Computed values

| Formula | Space group | Method | Mean atomic volume [Å³ per atom] | measured |
|---|---|---|---|---|
| monoclinic ordered Ba₀.₅Ca₁.₅SiO₄ | P2₁/m | DFT-r2SCAN | 15.1 | - |
| cubic LaTc₄O₁₂ | Im3̄m | DFT-r2SCAN | 12.9 | - |
| monoclinic CsMgAsO₄ | P2₁/c | DFT-r2SCAN | 18.5 | - |
| Mn3Pd | Pm-3m | DFT-PBE | 13.6 | - |
| tetragonal Pr₂AlSb₄ | P4̄m2 | r²SCAN+rVV10 | 28.7 | - |
| hexagonal Lu₂AlBi₃ | P6₃/mcm | DFT-r2SCAN | 32.1 | - |
| orthorhombic ScVNi₂Si₂ | Pmn2₁ | DFT-PBE | 13.5 | - |
| triclinic Cr(OH)₂ | P1 | DFT-r2SCAN | 9.0 | - |
| monoclinic Gd₂(CN₂)₃ | C2/m | r²SCAN+rVV10 | 13.1 | - |
| monoclinic K₂C₃O₄F₆ | Cm | PBE0 | 16.3 | - |
| Ba2Mn3CoAs4 | C2/c | DFT-r2SCAN | 22.8 | - |
| rhombohedral Rb₂K₂Au₉ | R3̄m | DFT-r2SCAN | 25.8 | - |
| tetragonal CoFe₃Se₄ | P4̄2m | DFT-r2SCAN | 22.1 | - |
| cubic Sr₃SbO | Pm3̄m | DFT-PBE | 27.1 | - |
| Rb3As7 | Cm | HSEsol | 35.6 | Rb3As7 (P21/c): volume = 33.38 Å³/atom (diffraction) |
| cubic GdP | Fm3̄m | DFT-r2SCAN | 23.7 | - |